* ordered In$_{0.5}$Al$_{0.5}$S (space group C2): r2SCAN (remark: doubtful: this method may have relaxed the cell to another structure than the given one) mean atomic volume 26.5 Å3/atom
* ordered PbSe$_{1.5}$S$_{0.5}$ (space group Pm): PBEsol mean atomic volume 29.0 Å3/atom
* HfK$_{2}$Cl$_{2}$I$_{4}$ (space group C2/m): r2SCAN mean atomic volume 37.7 Å3/atom
* ordered In$_{0.6}$Ga$_{0.4}$P$_{0.4}$Sb$_{0.6}$ (space group C2): MACE-MPA-0 (machine-learned potential) mean atomic volume 29.3 Å3/atom
* Si$_{2}$CGe (space group Fmm2), -2.4% axial strain in the [001] direction: GFN1-xTB (tight binding) mean atomic volume 17.6 Å3/atom
* ZnPt$_{2}$ScLa (space group I-4m2), biaxially strained by +3% in the (001) plane: PET-OMAD-S (machine-learned potential) mean atomic volume 20.9 Å3/atom
* ordered Sc$_{0.5}$In$_{0.25}$Ga$_{0.25}$N (space group P2/m): PBEsol mean atomic volume 11.1 Å3/atom
* Ba3SrNb2O9 (space group P-3m1): PBEsol mean atomic volume 15.5 Å3/atom [experiment: Ba3SrNb2O9 (P63/mmc): volume = 16.33 Å³/atom (diffraction)]
* BiInO$_{4}$ (space group Cmcm): BEEF-vdW mean atomic volume 16.2 Å3/atom
* TaNb2Sb3 (space group Imm2): SevenNet-l3i5+D3(BJ) (machine-learned potential) mean atomic volume 20.5 Å3/atom
* BaCaIrAgN (space group Imma): BEEF-vdW mean atomic volume 23.3 Å3/atom
* ZnS (space group R3m): HSE06 mean atomic volume 20.0 Å3/atom [experiment: ZnS (16-layer polytype, P63mc): volume = 19.78 Å³/atom (diffraction)]
* In$_{2}$SeBr$_{4}$ (space group I4/mmm): LAK mean atomic volume 37.1 Å3/atom
* CuCs$_{5}$Sb$_{2}$ (space group R-3m): PET-OMat-S (machine-learned potential) mean atomic volume 46.1 Å3/atom
* WSSe (space group R3m), biaxially strained by +0.5% in the (0001) plane: BEEF-vdW mean atomic volume 21.1 Å3/atom
* WO3 (space group P4/nmm): MS-PBEl mean atomic volume 14.3 Å3/atom [experiment: volume = 13.83 Å³/atom (diffraction)]